LDA predicts that CoRu3GeSi3 in Pm has a cell volume per atom of 13.0 Å³ per atom.

r2SCAN gives AgAl in R-3m a cell volume per atom of 16.4 Å³ per atom.

PBE gives Al2PAs in R3m (-3% uniaxial strain along [0001]) a cell volume per atom of 21.8 Å³ per atom.

PBE+U gives YAgCr3O8 in P3m1 a maximum local spin moment of 2.510 μ_B.

PET-MAD-S 1.6 (machine-learned potential) gives dolomite (C₂CaMgO₆) a cell volume per atom of 10.6 Å³ per atom. In the lab, it shows a volume of 10.69 Å³/atom (diffraction).

r2SCAN gives Cs2SrV4O12 in P4/mmm a reciprocal of the direction-averaged inverse hole effective mass of 2.828 m0.

PBE gives BiCsF₆ in R-3 (+5.4% shear, axes [1-100] and [0001]) (remark: doubtful: the cell may not be fully relaxed) a calculated E_gap of 2.90 eV.

PBE predicts that ordered Sn₀.₂Si₀.₈C in R3m has an average electron effective mass of 0.30 m0.

PBE+U gives MnHg2VF10 in P21/c a ΔH_f of -2.44 eV/atom.

GLLB-SC gives WMo3S6Se2 in Pm (-1% uniaxial strain along [010]) (remark: doubtful) an average electron effective mass of 0.71 m0.

LDA predicts that Ga3Al2P2As3 in R3m has a ΔH_f of -0.44 eV/atom.

PBE gives LiZnB2 in P-6m2 (at 2 GPa) a unit-cell edge length a of 3.841 angstrom, a lattice parameter c of 3.203 angstrom, a density of 3.811 g/cm3, an average nearest-neighbor distance of 1.910 angstrom, a shortest Zn–neighbor distance in the first coordination shell of 2.218 angstrom and a longest Zn–X distance (X = first-shell neighbor) of 2.218 angstrom.